First-principles data

With PBEsol, we obtain for Ge3Se4Sn [Cmmm, orthorhombic] an E_form of -0.28 eV atom⁻¹. With LDA, we obtain for Co2MnPd [P4mm, tetragonal] a calculated bandgap of 0.00 eV. With PBE, we obtain for Na2O4PtV [C2/m, monoclinic] (remark: doubtful) a N(E) within ~0.2 eV of E_F of 0.393 states/eV per atom. With PET-OMat-S (machine-learned potential), we obtain for CoNiSi2Ta [I-4m2, tetragonal] a mean atomic volume of 12.8 Å3/atom. With SevenNet-0 (machine-learned potential), we obtain for AsGa2P2SbTl2 [Pmm2, orthorhombic] (remark: doubtful: it relaxed to a cell whose proportions differ from the given one's by over 8%; without LO-TO splitting) a top zone-centre optical mode of 293 cm-1. Calculations on MoReS4 [Pm] (+3% biaxial strain in the (001) plane) with PBE+D3(BJ) yield a distance from molybdenum to the furthest atom in its first coordination sphere of 2.458 Å and an out-of-plane strain ε_⊥ for the (001) orientation of -2.419 %. With PBE, we obtain for BaFeCoAs2 [I-4m2] (-1% biaxial strain in the (001) plane) a mean atomic volume of 19.7 Å3/atom. Calculations on BaIPPb [Pmm2, orthorhombic] with HSE06 yield a calculated bandgap of 0.58 eV. Calculations on WSiC2 [P3m1] (at 8 GPa) with PBEsol yield a N(E) within ~0.4 eV of E_F of 0.324 states/eV per atom. Calculations on zinc-blende ScN [F-43m] with MACE-MPA-0 (machine-learned potential) yield a mean atomic volume of 14.7 Å3/atom. In the lab, ScN (Fm-3m) shows a volume of 10.94 Å³/atom (diffraction). Calculations on S5Se3W4 [Cm, monoclinic] ((100) plane strained biaxially by +3%, remaining dimensions unchanged) with PBE+D3(BJ) yield a ⟨d_NN⟩ of 2.460 Å, a d_min(W–first shell) of 2.426 Å and a distance from tungsten to the furthest atom in its first coordination sphere of 2.560 Å. With r2SCAN, we obtain for Al2Bi2Cr2O9 [Pbam, orthorhombic] a highest spin moment of any atom of 2.830 μB.